## Cd2HgS2Te [P3m1]
PET-MAD-S 1.6 (machine-learned potential) results
elastic stiffness coefficient c44: 12.68 GPa
νH: 0.358
aggregate compressional wave velocity VP: 3.360 km/s
polycrystalline transverse sound velocity: 1.581 km/s
Debye temperature from elastic constants: 173.1 K

## Sc4InN5 [I4/mmm], (110) surface, 6.8 Å film
revPBE results
remark: doubtful: it includes the strain energy of another functional's geometry
surface energy per unit area: 1.0 J/m^2

## trigonal CdHgMgSe₃ [#156], point defect Hg_Mg (q = 0), supercell size: 24 atoms, reference: pure elements
PET-OMat-S (machine-learned potential) results
defect formation enthalpy ΔHf: 2.1 eV

## hexagonal CaEu(112̄0) surface [#187], d_slab = 9.7 Å
GGA-PBE results
work function φ: 2.7 eV

## MgCdZn2O4 [Amm2]
r²SCAN results
theoretical band-gap energy: 1.2 eV

## monoclinic PdS₆Ta₂ [#12], free-standing 2D crystal, layer number N = 1
PBE+D3(BJ) results
cleavage energy: 0.5 J/m^2

## MnPSe3 [C2/m], sheet, 1 layer
LDA results
work function φ: 4.9 eV

## PdAu [R-3m]
GGA-PBEsol results
remark: doubtful
mean density of states in a window of roughly ±0.2 eV centred on EF: 0.652 states/eV per atom

## tetragonal GeNiPd(001) surface [#129], d_slab = 12.4 Å
GGA-PBEsol results
surface energy per unit area: 1.3 J/m^2

## cubic BaHg [#221], point defect Al_Hg, 1 out of 16
PET-MAD-S 1.6 (machine-learned potential) results
substitution energy E_sub: 0.9 eV

## tetragonal tungsten(VI) oxide [#129], point defect Cuᵢ (q = 0), O-rich limit, 32-atom supercell
GGA-PBE results
remark: doubtful: it includes the strain energy of another functional's geometry
defect formation enthalpy ΔHf: 1.6 eV

## TiSiO4 [F-43m], neutral O vacancy, 24-atom cell
GGA-PBEsol results
average outward displacement of the defect's nearest neighbors: -0.223 Å
largest displacement of a host atom: 0.298 Å

## hexagonal lanthana [#164], point defect Gd_La, 1 out of 12
GGA-PBE results
lattice parameter a: 3.922 Å
cell parameter along the c axis: 6.162 Å
⟨d⟩ from the doped site to its 7 NNs: 2.472 Å
change in average atomic volume: -1.089 %

## tetragonal CoNi₂Si₆ [#139]
GGA-PBE results
volume per atom: 13 A^3/atom

## monoclinic SSeW [#6]
r²SCAN+D3(BJ)-ATM results
theoretical band-gap energy: 1.1 eV
experiment: SSeW (P3m1): optical gap 1.84 eV (film, 1 layer, photoluminescence band centre)

## stishovite (silica) [#136], (100)-oriented surface, d_slab = 4.2 Å
optB88-vdW results
surface energy per unit area: 1.6 J/m^2
experiment: SiO2 (phase not stated): mean surface energy 0.287 J/m² (surface free energy in vacuo)